Calculated properties

When monoclinic As2Se3 in P21/c is calculated with r²SCAN+D4, the formation energy is -0.12 eV/atom. In experiments on it, the formation enthalpy is -85.9 kJ/mol (at 298 K, by fluorine combustion calorimetry). When GeTe in Pnma is calculated with r²SCAN+rVV10, the formation energy is -0.01 eV/atom. As measured, GeTe (R3m) has a formation enthalpy of -7.8 kcal/mol (298 K). When Co4SnSb12 in Im-3 is calculated with r²SCAN, the formation energy is -0.05 eV/atom. When Ga7As3O18 in P-1 is calculated with r²SCAN+rVV10, the formation energy is -1.82 eV/atom. We ran r²SCAN+rVV10 on LiCoGa2 in Fm-3m and found that its formation energy is -0.23 eV/atom. We ran r²SCAN+U on LaBiO3 in C2/m and found that its formation energy is -2.58 eV/atom. We ran r²SCAN on Li2PbO3 in C2/c and found that its formation energy is -1.58 eV/atom. When Ti2InN in R-3m is calculated with r²SCAN, the formation energy is -1.18 eV/atom. When Ce6NbO12 in R-3 is calculated with r²SCAN, the formation energy is -3.64 eV/atom. We ran HSE06 on CaFe2O4-type CaGa2O4 and found that its formation energy is -2.28 eV/atom. We ran r²SCAN on SrHf18C4N17 in C2/m and found that its formation energy is -1.73 eV/atom. When Cd3Al7B12 in P3m1 is calculated with r²SCAN, the formation energy is -0.02 eV/atom.